Compound & Symmetry & System & Theory & Remark & Result & measured \\
\hline
PbAs & P63/mmc, no. 194 & - & vdW-DF-cx & - & mean density of states in a window of roughly ±0.2 eV centred on EF 0.447 states/eV per atom; ⟨vF⟩ 6.445 10⁵ m/s & - \\
K2Pt4SeS5 & Cm, no. 8 & - & evGW0@r2SCAN & - & calculated lowest direct bandgap 2.231 eV & - \\
rock-salt GaP & Fm-3m & - & PET-MAD-S 1.6 (machine-learned potential) & - & volume 16.7 Å³ per atom & GaP (F-43m): volume 20.24 Å³/atom (diffraction) \\
HfNbLiCuSn4 & Pmm2 & on the lattice of HfZrLiCuSn4 & AM05 & - & mean density of states in a window of roughly ±0.2 eV centred on EF 0.281 states/eV per atom & - \\
PbF4 (lead tetrafluoride) & I-43m, no. 217 & - & r2SCAN+D3(BJ) & doubtful: two programs disagree under rev-vdW-DF2 & volume 13.7 Å³ per atom & PbF4 (I4/mmm): volume 14.48 Å³/atom (diffraction) \\
MgCdSeTe & R3m, no. 160 & +2% biaxial strain in the (10-10) plane, other dimensions held & PBEsol & - & strain energy per atom 6.513 meV per atom; average in-plane stress (tensile positive) 1.772 GPa & - \\
Ti4CoCu8Al3 & P4/mmm, no. 123 & at 4 GPa & HSE06 & doubtful: the cell isn't fully relaxed & total magnetic moment per atom 0.39 μB/atom & - \\
Zn2VSe4 & I-4, no. 82 & +2.4% biaxial strain in the (001) plane & PBEsol & - & mean density of states in a window of roughly ±0.2 eV centred on EF 0.373 states/eV per atom; spin polarization P close to the Fermi level 99.38 %; maximum spin magnetic moment on a single atom 1.073 μ_B; strain energy per atom 3.557 meV per atom; average in-plane stress (tensile positive) 1.099 GPa & - \\